Computed values

Cs2BrI (space group P4/mmm) by PET-MAD-S 1.6+D3(BJ) (machine-learned potential) -> minimum optical phonon frequency ω_min at the Γ point (imaginary modes negative) 43.22 cm⁻¹
NaAgB2H8 (space group P3m1, no. 156) by GW (G₀W₀@PBE) -> computed band gap 5.54 eV
BaGeO2S (space group P4/mmm) by DFT-PBE -> computed band gap 0.00 eV
Ba2Zr2Ni3O8 (space group I4/mmm, no. 139) by DFT-PBEsol -> formation energy -1.93 eV atom⁻¹
PtAuNi2Si2 (space group P3m1, no. 156) by DFT (LDA) -> mean atomic volume 13.5 Å³ per atom
GdLaAg4Sn4 (space group P4mm), +1% biaxial strain in the (110) plane by SevenNet-0 (machine-learned potential) -> mean atomic volume 24.9 Å³ per atom
ordered RuGe0.25Si0.75 (space group R3, no. 146) by revTPSS (remark: doubtful: the gap is so narrow that the bands may be inverted) -> directional harmonic mean hole mass ⟨1/m_h*⟩⁻¹ 1.514 m_e
AgTlAsCl (space group P3m1), at 2 GPa by DFT (LDA) (remark: doubtful) -> density of states within about 0.2 eV of the Fermi energy 0.543 states/eV per atom, average Fermi velocity 3.853 10⁵ m/s
RbHg2AsSe (space group I-4m2, no. 119) by DFT-PBE -> formation energy -0.34 eV atom⁻¹
Co (space group Fm-3m) by DFT-PBEsol -> C12 199.4 GPa, C44 169.2 GPa, maximum local spin moment 1.669 μB, polycrystalline Poisson's ratio ν (Hill average) 0.291, longitudinal wave speed c_L in a polycrystal 6.616 km s⁻¹, speed of sound (shear waves, polycrystal) 3.592 km s⁻¹; vs measured: C12 = 160 GPa (298 K), C44 = 92 GPa (298 K), Poisson's ratio = 0.337 (β (fcc), 298 K); Co (P63/mmc): transverse speed of sound = 3.04 km/s (polycrystal); Co (cubic close-packed (fcc), nanocrystalline, Fm-3m): ordered moment = 1.8 μB (film, 21.6 nm, for Co, 300 K, SQUID magnetometry); Co (hcp, P63/mmc): longitudinal speed of sound = 5730 m/s (293 K)
HfSi5N8 (space group I-4, no. 82), +1.6% uniaxial strain along [001] by PET-MAD-S 1.6 (machine-learned potential) -> strain energy 1.371 meV/atom, longitudinal stress in uniaxial tension (+) or compression (−) 2.716 GPa
cubic InP (space group F-43m, no. 216), +1.5% uniaxial strain along [110] by GLLB-SC -> computed band gap 1.25 eV; vs measured: unstrained InP (sphalerite, F-43m): band gap = 1.35 eV (at Γ)
Ca3AsPO8 (space group R3m, no. 160) by DFT-PBEsol -> mass density 3.768 g/cm3, average distance from each atom to its closest neighbor 1.779 angstrom, lattice parameter along the a axis 5.372 angstrom, unit cell dimension c 18.73 angstrom, average As-site bond length (4 nearest neighbors) 1.699 angstrom
Na3BiSe3 (space group P213, no. 198), at 2 GPa by PBE+D3(BJ) -> electron effective mass 0.84 m_e
Mg2Zn5O7 (space group R3m, no. 160) by DFT-PBE -> electron effective mass 0.20 m_e
ZrZnSi (space group P-62m, no. 189) by AM05 -> density of states within about 0.2 eV of the Fermi energy 0.309 states/eV per atom
SrFeCO2 (space group P4/mmm, no. 123), spins alternating (110) planes by MS2 -> density of states within about 0.4 eV of the Fermi energy 0.444 states/eV per atom, maximum local spin moment 1.123 μB
NiSi2 (space group Fm-3m), at 6 GPa by DFT-PBEsol -> mean atomic volume 12.6 Å³ per atom; vs measured: NiSi2 (Fm-3m) at ambient pressure: volume = 13.17 Å³/atom (diffraction)
Fe2CoAu (space group P4/mmm, no. 123), -1.5% biaxial strain in the (110) plane by EAM (force field) -> strain energy 5.906 meV/atom, average in-plane stress (σ_xx + σ_yy)/2 (tensile > 0) -5.277 GPa
ordered Zr0.4Ti0.6N (space group R-3m, no. 166), +3% biaxial strain in the (0001) plane by DFT-PBEsol -> lattice parameter along the a axis 3.174 angstrom, unit cell dimension c 36.75 angstrom, mass density 6.154 g/cm3, average distance from each atom to its closest neighbor 2.187 angstrom, distance from nitrogen to the closest atom in its first coordination shell 2.156 angstrom, d_max from N to its first coordination shell 2.257 angstrom
ordered Sn0.25Ge0.625Si0.125 (space group I-42m, no. 121), +2% biaxial strain in the (001) plane by DFT-PBEsol -> mean atomic volume 25.8 Å³ per atom
MgAl2 (space group Fd-3m, no. 227), +1.5% biaxial strain in the (001) plane by DFT-PBEsol -> mean atomic volume 18.8 Å³ per atom
CoNi3 (space group I4/mmm), +1% uniaxial strain along [001] by MACE-MPA-0 (machine-learned potential) -> strain energy 0.679 meV/atom, longitudinal stress in uniaxial tension (+) or compression (−) 2.006 GPa
NbGe2 (space group Fddd, no. 70) by MACE-MPA-0 (machine-learned potential) -> minimum optical phonon frequency ω_min at the Γ point (imaginary modes negative) 107.8 cm⁻¹
CoPdNiSi6 (space group Imm2, no. 44), +0.8% uniaxial strain along [010] by SCAN -> computed band gap 0.00 eV
GaS, sheet, -1.2% biaxial strain in its plane by r2SCAN+D4 -> E_vac − E_VBM 6.51 eV
Co2Ir2NiCu3 (space group P1) by LAK -> magnetic moment per atom 0.76 Bohr magnetons per atom
fcc Ir (space group Fm-3m) by r2SCAN+rVV10 -> density of states within about 0.2 eV of the Fermi energy 0.874 states/eV per atom, average Fermi velocity 8.233 10⁵ m/s, shear modulus (VRH average) 243.0 GPa, VRH-averaged elastic modulus E 603.2 GPa, C11 645.2 GPa, C12 259.9 GPa; vs measured: shear modulus = 210 GPa (fcc), Young's modulus = 527 GPa (fcc, 293 K, dynamic), C11 = 590 GPa (fcc), C12 = 242 GPa (fcc, 298 K)
Lu3Cr2Si3 (space group Cmcm) by DFT-PBE -> mean atomic volume 18.5 Å³ per atom
Ga2AlN3 (space group P3m1) by GLLB-SC -> directional harmonic mean hole mass ⟨1/m_h*⟩⁻¹ 0.510 m_e
Co3Ni5B4 (space group Amm2, no. 38), at 8 GPa by SCAN -> computed band gap 0.00 eV
hexagonal alpha-Al2S3, +2% biaxial strain in the (0001) plane, other dimensions held by DFT-PBE -> minimum optical phonon frequency ω_min at the Γ point (imaginary modes negative) 58.16 cm⁻¹, direction-averaged optical dielectric constant 4.765